Calculations on MgCoNi3O8 (R-3m) (under biaxial strain of -1.5% in the (11-20) plane) with r²SCAN+rVV10 yield a mean atomic volume of 10 Å3/atom.
With GGA-PBEsol, we obtain for MnFe2Ga (P4/mmm) (remark: not the ground state) a mean atomic volume of 12 Å3/atom.
With GGA-PBEsol, we obtain for Rb3ClBr2 (P-3m1) a mean atomic volume of 38 Å3/atom.
With rVV10, we obtain for C27H22N2O (P-1) (at 1 GPa) a mean atomic volume of 8 Å3/atom. When C27H22N2O (P-1) at ambient pressure is measured, the volume is 9.21 Å³/atom (110 K, diffraction).
With MACE-MPA-0+D3(BJ) (machine-learned potential), we obtain for La2Te2S (R-3m) (under biaxial strain of +1.5% in the (0001) plane) a mean atomic volume of 35 Å3/atom.
Calculations on Lu3ScSb4 (Pm-3m) with LDA yield a mean atomic volume of 25 Å3/atom.
Calculations on Y3Co2In4 (P-6) with GGA-PBEsol yield a mean atomic volume of 21 Å3/atom.
With r²SCAN, we obtain for Sc3CoAg2 (Cmmm) (under biaxial strain of +1.2% in the (001) plane) a mean atomic volume of 18 Å3/atom.
With r²SCAN+rVV10, we obtain for CrOBrCl3 (P1) a mean atomic volume of 21 Å3/atom.
With rev-vdW-DF2, we obtain for MgHfO3 (P4mm) a mean atomic volume of 14 Å3/atom.
Calculations on ZrCu6Al (P4/mmm) with r²SCAN+SOC yield a mean atomic volume of 13 Å3/atom.
Calculations on HfTaV2Ge2 (P4mm) with GGA-PBEsol yield a mean atomic volume of 15 Å3/atom.
With PBEsol+D3, we obtain for As4GeS8 (F-43m) (at p = 4.5 GPa) a mean atomic volume of 20 Å3/atom.
With MACE-MPA-0 (machine-learned potential), we obtain for TiPt2CoGe2 (P-6m2) a mean atomic volume of 14 Å3/atom.
Calculations on Tb2O3 (P-3m1) with PET-OMat-S (machine-learned potential) yield a mean atomic volume of 14 Å3/atom. When Tb2O3 (C2/m) is measured, the volume is 14.19 Å³/atom (diffraction).
With HSE06, we obtain for Ag5Al2 (I4/mmm) (at p = 5 GPa) a mean atomic volume of 16 Å3/atom.
With r²SCAN+D3(BJ), we obtain for VSn2S6 (R-3) a mean atomic volume of 21 Å3/atom.
With MACE-MPA-0+D3(BJ) (machine-learned potential), we obtain for C14H24Si2 (C2/m) (at p = 2 GPa) a mean atomic volume of 9 Å3/atom. Measurements on C14H24Si2 (C2/m) at ambient pressure find a volume of 10.27 Å³/atom (173 K, diffraction).
With GGA-PBEsol, we obtain for BeHgZn3Se5 (C222) (ordered, space group C2, 40% unlike pairs) (remark: doubtful: it relaxed to a cell whose proportions differ from the given one's by over 8%) a mean atomic volume of 22 Å3/atom.
Calculations on Zn2SnGeN4 (Pmn2_1) with HSE06 yield a mean atomic volume of 12 Å3/atom.
With GGA-PBEsol, we obtain for InRuO3 (Pnma) a mean atomic volume of 11 Å3/atom.
Calculations on ReSSe (Cm) with rev-vdW-DF2 yield a mean atomic volume of 19 Å3/atom.
With r²SCAN, we obtain for GaAl4As5 (I-4m2) (uniaxially strained by +2% along [110]) a mean atomic volume of 23 Å3/atom.
Calculations on mu-Mo6Co7 (at p = 1.5 GPa) with MACE-MPA-0 (machine-learned potential) yield a mean atomic volume of 13 Å3/atom. When Mo6Co7 (R-3m) at ambient pressure is measured, the volume is 12.90 Å³/atom (diffraction).
With MACE-MPA-0 (machine-learned potential), we obtain for LuMn2Sn2 (I4/mmm) (remark: not the ground state) a mean atomic volume of 20 Å3/atom.
With PET-MAD-S 1.6 (machine-learned potential), we obtain for In (Pm-3n) a mean atomic volume of 27 Å3/atom. In the lab, In (I4/mmm) shows a volume of 26.14 Å³/atom (diffraction).
With GGA-PBEsol, we obtain for PbB2ZrO6 (R-3) (at p = 8 GPa) a mean atomic volume of 11 Å3/atom.
With GGA-PBEsol, we obtain for CdHg2Te3 (F222) a mean atomic volume of 27 Å3/atom.
With r²SCAN, we obtain for NbMoCo (Cm) (at 2.5 GPa) a mean atomic volume of 15 Å3/atom.
Calculations on FeInSi2 (Cmcm) with SevenNet-0 (machine-learned potential) (remark: doubtful: it relaxed to a cell whose proportions differ from the given one's by over 8%) yield a mean atomic volume of 16 Å3/atom.
With PET-OMat-S (machine-learned potential), we obtain for Ru8Ge (I4/mmm) a mean atomic volume of 14 Å3/atom.
Calculations on MgZnSn2O6 (R3) with r²SCAN yield a mean atomic volume of 11 Å3/atom.